Formula & Space group & Case & expt. & Method & Remark & Result \\
\hline
Sr₆STeSe₄ & C2/m & - & - & SOGGA11 & doubtful & electron effective mass m* 0.38 m_e \\
Nb₂Ta & C2/m & - & - & HSE06 & - & N(E) within ~0.2 eV of EF 1.198 states/eV per atom; average vF 5.413 10⁵ m/s; shear modulus (VRH average) 44.18 GPa; Hill-averaged Young's modulus 123.0 GPa; ν (Hill average) 0.392; polycrystalline longitudinal sound velocity 4.678 km s⁻¹ \\
H4PbNCl3 & R3 & at 4 GPa & - & r²SCAN & - & total (electronic + ionic) dielectric constant 9.9 \\
IrSF & P3m1 & at 6 GPa & - & evGW0@r²SCAN & - & calculated E_gap 2.25 eV \\
AsSe₂S₃F & P1 & - & - & evGW0@r²SCAN & - & calculated E_gap 2.06 eV \\
C15 TiCr₂ & - & - & TiCr2 (P63/mmc): volume 14.05 Å³/atom (diffraction) & optB86b-vdW & - & average volume per atom 13.1 Å³ per atom \\
Cd₂Si₂Bi₃Sb & C2 & - & - & PBEsol+D3(BJ) & - & average volume per atom 30.3 Å³ per atom \\
Hf₄N & Cmmm & - & - & r²SCAN & - & N(E) within ~0.2 eV of EF 0.386 states/eV per atom \\
CdS & P4₂/mnm & -1.2% uniaxial strain along [110] & CdS (F-43m): highest zone-centre phonon 246 cm⁻¹ (film, 4.1 nm, 100 K, in situ resonant Raman) & r²SCAN & without LO-TO splitting & top zone-centre optical mode 314 cm-1 \\
Pb₃CdSSe₃ & Cm & - & - & vdW-DF3-opt1 & doubtful: it includes the strain energy of another functional's geometry & ΔEf -0.57 eV atom⁻¹ \\
InNbO4 & P21212 & - & - & MS1 & - & ΔEf -2.27 eV atom⁻¹ \\
Ce₃FeN & Pm3̄m & - & - & PBEsol+SOC & not the ground state & N(E) within ~0.2 eV of EF 2.652 states/eV per atom; maximum atom-resolved spin moment 2.677 μ_B; largest single-atom μ_orb (magnitude) 0.187 μ_B \\
Ba₃Fe₂PbSe₉ & P3̄m1 & - & - & r²SCAN & - & N(E) within ~0.4 eV of EF 0.570 states/eV per atom; degree of spin polarisation around EF 4.05 %; C11 57.48 GPa; C12 41.77 GPa; C13 30.10 GPa; C33 34.14 GPa \\
Sr₂In₂O₅ & P4/mmm & - & - & HSE06 & - & mass per unit volume 5.875 g/cm3; ⟨dNN⟩ 2.231 Å; length of lattice vector a 4.135 Å; lattice parameter c 8.017 Å; mean radius of the first coordination shell around the strontium site 2.898 Å \\
Li₃CuCl₄ & R3m & - & - & LDA & - & ΔEf -1.78 eV atom⁻¹ \\
Zr₂MoRh & P4/mmm & - & - & vdW-DF3-opt1 & - & calculated E_gap 0.00 eV \\